Hf2SiGeO8 (P-1, No. 2) by MACE-MPA-0+D3(BJ) (machine-learned potential) => mean atomic volume 10.4 Å^3/atom
greenockite (cadmium sulfide) by LDA => mean atomic volume 23.9 Å^3/atom; vs measured: volume = 25.12 Å³/atom (diffraction)
NaLiH4O2Cl2 (Cmcm) by PBE => mean atomic volume 13.1 Å^3/atom
Cs2Mg2Br3I3 (P-6m2) by PET-OMat-S (machine-learned potential) => mean atomic volume 40.2 Å^3/atom
Ti2S2TeSe (Pm, No. 6) by PBE+D3(BJ) => mean atomic volume 20.7 Å^3/atom
MoWS4 (C2/m) by SevenNet-0+D3(BJ) (machine-learned potential) => mean atomic volume 17.2 Å^3/atom
SrCaPt3O8 (R3m) by SevenNet-0 (machine-learned potential) => mean atomic volume 14.2 Å^3/atom
Zn2STe (P3m1, No. 156) by PET-OMAD-S (machine-learned potential) => mean atomic volume 23.5 Å^3/atom
TiNbC (P3m1, No. 156) by PBE => mean atomic volume 13.6 Å^3/atom
Sc4COCl4 (P2/m, No. 10) by LDA => mean atomic volume 16.3 Å^3/atom
indium phosphide (InP) (I-4m2, No. 119) by PBE+D3(BJ) => mean atomic volume 25.6 Å^3/atom; vs measured: InP (F-43m): volume = 25.03 Å³/atom (diffraction)
W4Ni (Fmmm, No. 69) by r2SCAN => mean atomic volume 14.9 Å^3/atom
LaRhGe3 (I4mm, No. 107) by PET-OMat-S (machine-learned potential) => mean atomic volume 20.3 Å^3/atom
AlIn3N4 (P63mc, No. 186) by r2SCAN => mean atomic volume 14.1 Å^3/atom
NaCl-type cadmium telluride by PET-OMat-S (machine-learned potential) => mean atomic volume 28.9 Å^3/atom; vs measured: CdTe (F-43m): volume = 34.01 Å³/atom (diffraction)
Al5GaN6 (P31m) by SevenNet-l3i5+D3(BJ) (machine-learned potential) => mean atomic volume 10.6 Å^3/atom
bcc tungsten by r2SCAN => mean atomic volume 15.7 Å^3/atom; vs measured: volume = 15.85 Å³/atom (298 K, diffraction)
Li8Se3S (Pm-3m, No. 221) by PBEsol => mean atomic volume 16.9 Å^3/atom
BaSr4O5 (Immm, No. 71) by PBEsol => mean atomic volume 17.6 Å^3/atom
SrCa (Pm-3m, No. 221) by r2SCAN => mean atomic volume 49.7 Å^3/atom
Ti2MoWGe4Si4 (C2, No. 5) by r2SCAN => mean atomic volume 14.6 Å^3/atom
froodite (Bi2Pd) by SevenNet-l3i5 (machine-learned potential) => mean atomic volume 26.1 Å^3/atom; vs measured: volume = 24.95 Å³/atom (diffraction)
In2Al3P5 (Imm2) by MACE-MPA-0 (machine-learned potential) => mean atomic volume 22.9 Å^3/atom
hafnium monosilicide (HfSi) (P63/mmc, No. 194) by PBE => mean atomic volume 20.1 Å^3/atom; vs measured: HfSi (Pnma): volume = 16.97 Å³/atom (diffraction)